{"formula": "ordered SnS0.75Se1.25", "sg": "Cm, #8", "xc": "DFT-LDA", "remark": "doubtful: the gap is so narrow that the bands may be inverted", "mean electron mass [electron masses]": 0.25}
{"formula": "WMoO6", "sg": "P4/n", "case": "-1.5% uniaxial strain along [100]", "xc": "HSE06@PBE", "computed smallest direct gap [eV]": 2.379}
{"formula": "InAlN2", "sg": "P3m1", "xc": "DFT (PBEsol)", "shear modulus (Hill average) [GPa]": 72.11, "Young's modulus (Hill average) [GPa]": 188.3, "elastic constant C11 [GPa]": 260.0, "elastic constant C12 [GPa]": 109.4, "elastic constant C13 [GPa]": 102.1}
{"formula": "MgNiF4", "sg": "Cmmm, #65", "xc": "DFT (PBE)", "largest spin moment on one atom [μB]": 1.663}
{"formula": "W2MoGeSi5", "sg": "Cm, #8", "case": "biaxial ε∥ = +2%, (001) plane", "xc": "DFT (r2SCAN)", "lattice constant a [Å]": 8.028, "lattice constant b [Å]": 4.659, "lattice constant c [Å]": 7.902, "density [g/cm³]": 8.826, "mean distance to the nearest neighbour [Å]": 2.600, "shortest distance from W to its first shell of neighbours [Å]": 2.572}
{"formula": "Zr3Nb3Ga2", "sg": "Pmm2, #25", "case": "fixed Ta3Nb3Ga2 cell", "xc": "DFT (PBEsol)", "computed band gap [eV]": 0.00}
{"formula": "hexagonal Ge2Sb2Te5", "sg": "P-3m1", "case": "+1% uniaxial strain along [11-20]", "xc": "rev-vdW-DF2", "energy relative to the unstrained cell [meV/atom]": 0.558, "uniaxial stress, positive in tension [GPa]": 0.616}
{"formula": "BaO", "sg": "P4/nmm", "case": "on the lattice of PbO", "xc": "PBE+D3(BJ)", "remark": "without LO-TO splitting", "top optical phonon [cm⁻¹]": 440, "measured": "unstrained BaO (Fm-3m): highest zone-centre phonon = 146 cm⁻¹ (infrared TO mode)"}
{"formula": "PZT 50/50 (Pb2ZrTiO6)", "sg": "P4mm, #99", "case": "uniaxial strain ε = +1.6% along [100]", "xc": "DFT (PBEsol)", "volume [Å³ per atom]": 13.6}
{"formula": "NaAg2PS4", "sg": "P-421m", "xc": "PBE+D4", "highest zone-centre vibration of the computed cell [cm⁻¹]": 531.7, "energy relative to the I-42m order [meV/atom]": 70.93}
{"formula": "Hf2SnSiO8", "sg": "I-4m2, #119", "case": "(110)-plane biaxial strain: -4.5%, cell clamped out of plane", "xc": "DFT (PBEsol)", "mean electron mass [electron masses]": 0.58}
{"formula": "AuCu3OS", "sg": "R3m, #160", "xc": "PBE+U+D3", "remark": "doubtful: it relaxed to a cell whose proportions differ from the given one's by over 8%", "computed band gap [eV]": 1.41}